First-principles data

TASK predicts that Hg6Se5Te [P-3m1] (with the lattice vectors of Sn6Se5Te) (remark: doubtful) has an average DOS within approximately ±0.4 eV of the Fermi level of 0.424 states/eV per atom.
DFT (r2SCAN) predicts that Pd2CuIn [Fm-3m] has a cell volume per atom of 15 Å³/atom.
hybrid DFT (HSE06) gives SrY2F8 [P4/mmm] (remark: doubtful) a hole eff. mass (directional harmonic avg.) of 2.684 mₑ.
r2SCAN+D3(BJ) gives GaAlO3 [Cmc21] a formation energy per atom of -2.6 eV per atom.
r2SCAN+D3(BJ) gives C4F6 [R-3m] (under 4.5 GPa pressure) a computed smallest direct gap of 6.331 eV.
r2SCAN+D3(BJ) gives C2H6Cd [P21/c] an average electron effective mass of 0.91 mₑ.
HSE12s gives Nb2Co2GaBi [I-42d] a computed smallest direct gap of 1.148 eV, a hole eff. mass (directional harmonic avg.) of 0.744 mₑ, a G_VRH of 89.45 GPa, a Young's modulus (Voigt–Reuss–Hill average) of 229.4 GPa, a stiffness matrix element C11 of 323.5 GPa and a stiffness matrix element C12 of 106.2 GPa.
r2SCAN+rVV10 predicts that PbO [P63mc] has a cell volume per atom of 21 Å³/atom. As measured, PbO (P4/nmm) has a volume of 19.68 Å³/atom (77 K, diffraction).
hybrid DFT (HSE06) predicts that wurtzite-kesterite CZSiS has a computed bandgap of 3.1 eV. When Cu2ZnSiS4 (orthorhombic, wurtzite-derived, Pmn21) is measured, the band gap is 2.94 eV.
SevenNet-0 (machine-learned potential) gives YAlTa2O8 [P2] a bulk modulus B of 171 GPa.
HSE06+D3(BJ) gives sulfur(IV) oxide [P4_2/mnm] (remark: doubtful: it includes the strain energy of another functional's geometry) a relative total energy (Aea2 phase taken as zero) of 1347 meV per atom.
DFT-PBEsol gives Bi2RuFeO6 [P4/mmm] an average DOS within approximately ±0.2 eV of the Fermi level of 0.459 states/eV per atom, a spin polarization near the Fermi level of -49.14 % and a maximum local spin moment of 3.326 μB.